| formula | symmetry | system | theory | remark | result | observed |
|---|---|---|---|---|---|---|
| HfSiC$_2$ | P3m1 | - | DFT (PBE) | - | unit-cell parameter a 3.319 angstrom; unit-cell edge length c 11.12 angstrom; calculated density 7.219 g/cc; mean nearest-neighbor separation 1.992 angstrom; min. Hf–1NN distance 2.098 angstrom; longest center-to-vertex distance in the Hf coordination polyhedron 2.233 angstrom | - |
| Ruddlesden-Popper Ba2SnO4 | I4/mmm | -3.6% biaxial strain in the (001) plane | DFT (PBE) | - | min. optical phonon freq. at Γ (imag. as negative) 93.83 cm⁻¹ | - |
| RbSbF6 | R-3 | - | GW (G0W0 from PBE) | - | computed minimum direct band gap 9.781 eV | - |
| PbSi$_4$C$_3$Ge$_2$ | R3m | - | TPSS | doubtful: it includes the strain energy of another functional's geometry | heat of formation 0.08 eV/atom | - |
| WReS4 | P-6m2 | - | DFT-LDA | - | DOS near E$_F$ (about ±0.2 eV) 0.571 states/eV per atom | - |
| cubic CsHgCl$_3$ | - | - | PBE+D3(BJ) | - | atomic volume 30.3 Å^3/atom | volume = 32.20 Å³/atom (diffraction) |
| NbN | Fm-3m | - | DFT (PBEsol) | - | average Fermi velocity 9.002 10⁵ m/s | - |
| Mo4S3Te5 | Pm | +3% biaxial strain in the (001) plane, other dimensions held | PET-OMAD-S+D3(BJ) (machine-learned potential) | - | E$_{strained}$ − E$_{unstrained}$ 23.76 meV per atom; average in-plane stress (tensile positive) 5.726 GPa | - |
| tantalum tungsten carbide TaWC$_2$ | P4/mmm | +1.2% biaxial strain in the (100) plane | r2SCAN meta-GGA | - | DOS near E$_F$ (about ±0.2 eV) 0.397 states/eV per atom; average Fermi velocity 8.432 10⁵ m/s; average in-plane stress (tensile positive) 7.613 GPa | - |
| Pd$_3$HgCd$_3$Sn intermetallic | Pm | -1% biaxial strain in the (100) plane | SevenNet-l3i5 (machine-learned potential) | - | atomic volume 18.9 Å^3/atom | - |
| Nb$_5$MoC$_3$P$_3$ | P3m1 | - | r2SCAN meta-GGA | - | DOS near E$_F$ (about ±0.4 eV) 0.497 states/eV per atom | - |
| Ge7C | P3m1 | - | PET-OMAD-S (machine-learned potential) | without LO-TO splitting | ω$_{max}$(Γ) 610 cm⁻¹ | - |
| Tm4MgHgS8 | F-43m | on the lattice of Tm4CdHgS8 | DFT-LDA | - | max. atomic spin moment m$_s$ 1.595 Bohr magnetons | - |
| SnI2 | R-3m | on the lattice of PbI2 | rVV10 | - | mean nearest-neighbor separation 3.252 angstrom; average distance from the Sn site to its 6 nearest neighbors 3.252 angstrom | - |
| tantalum niobium chromium carbide Ta$_4$NbCrC$_4$ | C2/m | - | DFT (PBE) | - | DOS near E$_F$ (about ±0.2 eV) 0.422 states/eV per atom; electron spin polarization in an energy window around E$_F$ 35.86 %; max. atomic spin moment m$_s$ 1.665 Bohr magnetons | - |
| ScInO3 | R3c | - | DFT (PBE) | - | orientationally averaged effective hole mass (harmonic average) 1.802 m₀; shear modulus (VRH average) 66.99 GPa; VRH-averaged elastic modulus E 176.3 GPa; second-order elastic constant C$_{11}$ 273.6 GPa; second-order elastic constant C$_{12}$ 137.5 GPa | - |
| Pb$_5$Sn$_5$S$_6$Te$_4$ | Cm | +1.2% biaxial strain in the (100) plane | DFT (PBEsol) | - | longest center-to-vertex distance in the Te coordination polyhedron 3.365 angstrom; lattice strain perpendicular to the (100) planes -0.236 % | - |
| strontium zirconium titanium oxide Sr$_2$ZrTiO$_6$ | Amm2 | started as Cm | r2SCAN meta-GGA | - | computed minimum direct band gap 3.619 eV | - |
| HfTiZr2Se8 | C222 | - | DFT (PBE) | - | heat of formation -1.12 eV/atom | - |
| tin germanide Sn$_5$Ge | F222 | - | PET-OMAD-S (machine-learned potential) | - | atomic volume 25.4 Å^3/atom | - |
| AuIn intermetallic | P4/mmm | - | DFT (PBE) | without LO-TO splitting | ω$_{max}$(Γ) 83 cm⁻¹ | - |
| LiNi$_2$Sn intermetallic | Fm-3m | +2% biaxial strain in the (110) plane, other dimensions held | PET-OMAD-S (machine-learned potential) | - | E$_{strained}$ − E$_{unstrained}$ 8.331 meV per atom; average in-plane stress (tensile positive) 4.906 GPa | - |
| Chevrel-phase LiMo$_6$Se$_8$ | - | +3% uniaxial strain along [1-100] | GFN1-xTB (tight binding) | - | DOS near E$_F$ (about ±0.4 eV) 0.675 states/eV per atom | - |
| MnCoPd$_3$Cu$_3$ intermetallic | Pmm2 | - | DFT (PBEsol) | - | net magnetic moment μ 0.86 Bohr magnetons per atom | - |